We ran DFT (PBE) on a neutral Fe vacancy in FeGa3 in P42/mnm (32-atom cell, Ga-rich) and found that its defect formation energy is 1.11 eV. We ran r²SCAN0+D4 on a (010)-oriented surface of ordered Cd0.75Zn0.25O in C2/m (8.2-Å-thick slab) (remark: doubtful: the step to a band edge, which was taken from another method's bands, may not hold here) and found that its CBM depth below vacuum is 4.18 eV. When α-hexaboron monoxide is calculated with DFT (PBEsol), the atomic volume is 7.3 Å³ per atom. In the lab, it shows a volume of 7.37 Å³/atom (diffraction). We ran WC on a neutral Nb monovacancy (site 2 of 4) in TaNb2P3 in Cm (36-atom supercell) (remark: doubtful) and found that its total spin moment per cell is 0.014 μB and its maximum local spin moment is 0.002 μB. When WSnS2Se2 in P3m1 is calculated with PBE+D3(BJ), the lattice parameter a is 3.420 Å and the lattice constant c is 12.35 Å. We ran DFT (PBE) on Ti2FeCoO6 in R3 and found that its ρ_calc is 4.875 g cm⁻³, its mean nearest-neighbor separation is 1.922 Å, its lattice parameter a is 5.059 Å, its lattice constant c is 14.13 Å, its mean interatomic distance between iron and its 6 nearest neighbouring atoms is 2.097 Å and its mean interatomic distance between cobalt and its 6 nearest neighbouring atoms is 2.111 Å. We ran DFT (PBE) on a neutral As-on-Mn antisite in SrMn2As2 in P-3m1 (under -1.6% of biaxial strain in the (0001) plane (on the ordered crystal's own axes), 30-atom cell) and found that its D(E) averaged from about 0.4 eV below to about 0.4 eV above EF is 0.324 states/eV per atom, its spin polarization near EF is -14.37 %, its total spin moment per cell is 3.207 μB and its maximum local spin moment is 3.510 μB. We ran DFT-LDA on substitutional Al on the Ge site in SnGeSiN4 in Imma (1-in-4 replacement) (remark: doubtful: the moment doesn't fit the electron count, so bands are partly filled on this k-mesh) and found that its total spin moment per cell is 0.686 μB and its maximum local spin moment is 0.093 μB. When a (10-11)-oriented surface of AlCu in R-3m (7.2-Å-thick slab) is calculated with DFT (PBE), the surface formation energy is 0.92 J m⁻². We ran PBE+D3(BJ) on a 2D sheet of YBiTe3 in R3m (1 layer thick) and found that its computed minimum direct band gap is 1.236 eV. When ordered Ga0.8Al0.2As0.3P0.1Sb0.6 in P1 is calculated with DFT (PBE), the formation energy per atom is -0.23 eV atom⁻¹. We ran DFT (PBE) on a (10-10)-oriented surface of carborundum in P6_3/mmc (7.4-Å-thick slab) and found that its D(E) averaged from about 0.2 eV below to about 0.2 eV above EF is 0.430 states/eV per atom. We ran MACE-MPA-0 (machine-learned potential) on Zr2Pt2Si3Ge in Pmm2 and found that its G_Hill is 57.59 GPa, its E_Hill is 149.8 GPa, its highest zone-center phonon frequency of the computed cell is 329.1 1/cm, its polycrystalline Poisson's ratio ν (Hill average) is 0.300, its longitudinal wave velocity of the polycrystalline aggregate is 4.750 km/s and its polycrystalline transverse sound velocity is 2.537 km/s. When a (001)-oriented surface of InSn2 in P2_1 (9.0-Å-thick slab) is calculated with DFT (PBE), the work function is 3.86 eV. When a neutral O monovacancy in PdCoO2 delafossite (28-atom supercell) is calculated with r2SCAN meta-GGA, the D(E) averaged from about 0.4 eV below to about 0.4 eV above EF is 0.219 states/eV per atom. We ran PBE+D3(BJ) on a (100)-oriented surface of ordered Si1.5Ge0.5C in C2 (15.2-Å-thick slab) and found that its IP is 4.64 eV.